* trigonal BaSn2SrZn2 in P-3m1, #164: r2SCAN a-axis lattice constant 4.653 Å, cell parameter along the c axis 9.563 Å, ρ_calc 5.493 g cm⁻³, avg. NN distance rNN 2.984 Å
* tetragonal AgB2LiTe4 in I-4, #82: PBEsol lowest ω_opt(Γ) (< 0 if imaginary) 43.53 cm-1, mean high-frequency relative permittivity 9.820, polarization-averaged long-wavelength refractive index 3.134
* Sc2PC in R-3m: PBEsol bulk modulus B0 126 GPa
* tetragonal CuGaMg2Se4 in I-42m, #121: PBEsol elastic constant C13 48.84 GPa, elastic constant C33 77.94 GPa, elastic constant C44 25.22 GPa, Voigt-Reuss-Hill Poisson ratio ν_VRH 0.345, longitudinal acoustic velocity (polycrystalline average) 4.398 km s⁻¹, transverse sound velocity vt of the polycrystalline aggregate 2.138 km s⁻¹
* trigonal Au2Hg2MgY in P-3m1, #164: PBEsol elastic constant C33 106.2 GPa, elastic constant C44 13.45 GPa, Voigt-Reuss-Hill Poisson ratio ν_VRH 0.407, longitudinal acoustic velocity (polycrystalline average) 3.036 km s⁻¹, transverse sound velocity vt of the polycrystalline aggregate 1.204 km s⁻¹, θD^el 147.9 K
* orthorhombic SnTe in Pnma, #62, -3% biaxial strain in the (100) plane, other dimensions held: HISS+SOC calculated bandgap energy 0.0 eV; vs expt.: unstrained SnTe (Fm-3m): band gap = 0.2 eV
* orthorhombic Ga6PSb5 in Pmm2, #25: PET-OMat-S (machine-learned potential) lowest ω_opt(Γ) (< 0 if imaginary) 42.83 cm-1, Tr(κL)/3 at 300 K 11.67 W/m-K, isotropic average of the lattice thermal conductivity tensor at 300 K in the absence of isotopic disorder 11.83 W/m-K
* tetragonal AlHg3La in I4mm, #107, +1% biaxial strain in the (001) plane: v2-sregTM electronic DOS in a window of about ±0.2 eV centered on the Fermi energy 0.426 states/eV per atom
* monoclinic Br2ClI3Rb2Zr in Cm, #8, +3% uniaxial strain along [001]: LDA E(ε) − E(0) 1.942 meV atom⁻¹, uniaxial stress (tension positive) 0.593 GPa
* scrutinyite-type O2Sn, +3.6% shear strain between [010] and [100]: PBEsol (remark: doubtful) mean high-frequency relative permittivity 4.845, polarization-averaged long-wavelength refractive index 2.201; vs expt.: unstrained O2Sn (P42/mnm): refractive index = 2 (mean index); unstrained O2Sn (rutile, P42/mnm): electronic permittivity = 4
* AgCoP in P4/nmm: r2SCAN+rVV10 atomic volume 14 Å3/atom
* trigonal Hf2SSeTe2 in P3m1, #156: rVV10 electronic DOS in a window of about ±0.2 eV centered on the Fermi energy 0.198 states/eV per atom, Voigt–Reuss–Hill shear modulus 19.63 GPa, E_Hill 48.93 GPa, elastic constant C11 90.69 GPa, elastic constant C12 19.85 GPa, elastic constant C13 13.24 GPa
* trigonal Al2C2Ca in P-3m1, #164: r2SCAN (remark: without LO-TO splitting) highest Γ-point phonon frequency 598 cm-1
* trigonal AlAs3In5Sb3 in P3m1, #156: PBEsol ΔHf -0.1 eV per atom
* Co3PtGeSi3 in R3, on the lattice of Co3NiGeSi3: optB86b-vdW electronic DOS in a window of about ±0.2 eV centered on the Fermi energy 0.420 states/eV per atom
* stannite-type Ag2S4SnZn: r2SCAN+D3(BJ) (remark: doubtful: it includes the strain energy of another functional's geometry) ΔHf -0.5 eV per atom